MgCe2Si2 in P4/mbm / r²SCAN / electronic density of states near the Fermi level (within about 0.4 eV): 1.378 states/eV per atom / spin polarization near the Fermi level: 71.83 % / maximum local spin moment: 0.818 Bohr magnetons; vs experiment: ordered moment = 1.4 μB (for Ce, at 2 K, by neutron diffraction, on a single crystal)
Ta4NbW5 in P4/mmm, no. 123, substitutional Hf on the Nb site, substituted fraction x = 1/4 / GGA-PBEsol / electronic density of states near the Fermi level (within about 0.4 eV): 0.768 states/eV per atom
Co2Al3 in I4/mmm, neutral Co vacancy, 25-atom cell / HSE / electronic density of states near the Fermi level (within about 0.4 eV): 0.236 states/eV per atom / spin polarization near the Fermi level: 7.41 % / total magnetization of the cell: 5.725 Bohr magnetons / maximum local spin moment: 1.092 Bohr magnetons
La2Au3ZnGa4 in P-4m2, Al substituting for Ga (site 1 of 3), 1 in 16 / r²SCAN / electronic density of states near the Fermi level (within about 0.4 eV): 0.421 states/eV per atom
La2Pd2ZnSn in Pmc21 / HSEsol / electronic density of states near the Fermi level (within about 0.4 eV): 0.436 states/eV per atom / E_mix (ref. LaPdZn and LaPdSn, both Pnma): 13.33 meV per atom
LaCoAs2 in P4/nmm, no. 129 / r²SCAN / electronic density of states near the Fermi level (within about 0.4 eV): 0.580 states/eV per atom / spin polarization near the Fermi level: 6.06 % / maximum local spin moment: 0.818 Bohr magnetons
SrCa3Ag2Pd2 in P-4m2, no. 115 / SOGGA / electronic density of states near the Fermi level (within about 0.4 eV): 0.473 states/eV per atom
Ba2Pd3As3 in Immm, no. 71, neutral Pd vacancy defect (site 2 of 4), cell size N_atoms = 32 / GGA-PBEsol / electronic density of states near the Fermi level (within about 0.4 eV): 0.343 states/eV per atom
NbSn4S8Se2 in P-3m1, Bi substituting for Se, 1 in 6 / r²SCAN+D3(BJ) (remark: doubtful: the cells may differ in a second way, such as a distortion that only some of them made, so their differences needn't come from the stated change) / electronic density of states near the Fermi level (within about 0.4 eV): 0.167 states/eV per atom
MoIr3 in P63/mmc, no. 194 / r²SCAN / electronic density of states near the Fermi level (within about 0.4 eV): 0.597 states/eV per atom
CaYPd5Ge2 in P4/mmm, no. 123, substitutional Al on the Ge site, substituted fraction x = 1/8 / optB88-vdW / electronic density of states near the Fermi level (within about 0.4 eV): 0.489 states/eV per atom
Heusler FeCo2Ge in Fm-3m, no. 225, substitutional Ga on the Co site, substituted fraction x = 1/16 / BEEF-vdW / electronic density of states near the Fermi level (within about 0.4 eV): 1.030 states/eV per atom / spin polarization near the Fermi level: -65.26 % / total magnetization of the cell: 42.91 Bohr magnetons / maximum local spin moment: 2.867 Bohr magnetons
Cu2GeTe3 in Cm, W substituting for Ge, 1 in 5 / HSE (remark: doubtful: the average over energy may be far from the value at the Fermi level itself, and can even change the other way) / electronic density of states near the Fermi level (within about 0.4 eV): 0.081 states/eV per atom
Ti4Rh3 in R-3, no. 148, neutral Ti vacancy defect (next to 7 Rh and 1 Ti), cell size N_atoms = 28 / r²SCAN / electronic density of states near the Fermi level (within about 0.4 eV): 0.956 states/eV per atom
RhPt3Zn4 in P4/mmm, no. 123, substitutional Ga on the Zn site, substituted fraction x = 1/16 / r²SCAN (remark: doubtful: the cells may differ in a second way, such as a distortion that only some of them made, so their differences needn't come from the stated change) / electronic density of states near the Fermi level (within about 0.4 eV): 0.255 states/eV per atom
Ir2NiCu2Al5 in Amm2, no. 38, substitutional Si on the Al site (next to 6 Al, 6 Cu and 2 Ni), substituted fraction x = 1/20 / HSE / electronic density of states near the Fermi level (within about 0.4 eV): 0.220 states/eV per atom
HfNbN2 in P-6m2, no. 187 / optB88-vdW / electronic density of states near the Fermi level (within about 0.4 eV): 0.307 states/eV per atom
RuNiAl12 in Amm2, no. 38, neutral Al vacancy defect (next to 9 Al and 2 Ni), cell size N_atoms = 28 / r²SCAN / electronic density of states near the Fermi level (within about 0.4 eV): 0.316 states/eV per atom
Ta2Nb3VN6 in P-6m2, no. 187, substitutional W on the Nb site (site 2 of 2), substituted fraction x = 1/12 / HISS / electronic density of states near the Fermi level (within about 0.4 eV): 0.119 states/eV per atom
TaMoS3Te in P2/m, no. 10 / vdW-DF-cx / electronic density of states near the Fermi level (within about 0.4 eV): 0.479 states/eV per atom
Ca2Ni12P7 in P-6, no. 174, substitutional Te on the P site (9-fold site), substituted fraction x = 1/14 / HSE12 / electronic density of states near the Fermi level (within about 0.4 eV): 0.319 states/eV per atom
ScZrRu2 in Fm-3m, neutral Ru-on-Zr antisite, 32-atom cell / OFR2 (remark: doubtful: the average over energy may be far from the value at the Fermi level itself, and can even change the other way) / electronic density of states near the Fermi level (within about 0.4 eV): 0.526 states/eV per atom
orthorhombic WP2, substitutional Al on the W site, 8.33% Al doping / GGA-PBEsol / electronic density of states near the Fermi level (within about 0.4 eV): 0.220 states/eV per atom
Hf4BN3 in Pm-3m, no. 221, neutral N self-interstitial, cell size N_atoms = 32 / HSE / electronic density of states near the Fermi level (within about 0.4 eV): 0.201 states/eV per atom
TiTe in P4/nmm, no. 129, neutral Ti self-interstitial, cell size N_atoms = 32 / HSEsol / electronic density of states near the Fermi level (within about 0.4 eV): 0.518 states/eV per atom
La6CO5 in C2/m, no. 12, neutral O self-interstitial, cell size N_atoms = 36 / HSE12s / electronic density of states near the Fermi level (within about 0.4 eV): 0.259 states/eV per atom
CaPdNi2 in R-3m, no. 166 / HSE12 / electronic density of states near the Fermi level (within about 0.4 eV): 0.244 states/eV per atom / spin polarization near the Fermi level: -9.26 % / maximum local spin moment: 0.911 Bohr magnetons
SnSbAs2 in R3m / HSE / electronic density of states near the Fermi level (within about 0.4 eV): 0.373 states/eV per atom
TiRuP in P31m, no. 157 / r²SCAN+D3(BJ)-ATM / electronic density of states near the Fermi level (within about 0.4 eV): 0.605 states/eV per atom
Co4NiCu2 in C2/m, no. 12 / r²SCAN / electronic density of states near the Fermi level (within about 0.4 eV): 0.791 states/eV per atom / spin polarization near the Fermi level: -65.42 % / maximum local spin moment: 1.952 Bohr magnetons / E_mix (ref. Co5Cu2 and Ni5Cu2, both C2/m): 5.467 meV per atom
Au2CuSn in R3m, no. 160, substitutional Pd on the Au site (10-fold site), substituted fraction x = 1/16 / HSE / electronic density of states near the Fermi level (within about 0.4 eV): 0.258 states/eV per atom
NbSe2 in P63/mmc, no. 194, substitutional Bi on the Se site (site 2 of 2), substituted fraction x = 1/32 / BEEF-vdW (remark: doubtful: the cells may differ in a second way, such as a distortion that only some of them made, so their differences needn't come from the stated change) / electronic density of states near the Fermi level (within about 0.4 eV): 0.634 states/eV per atom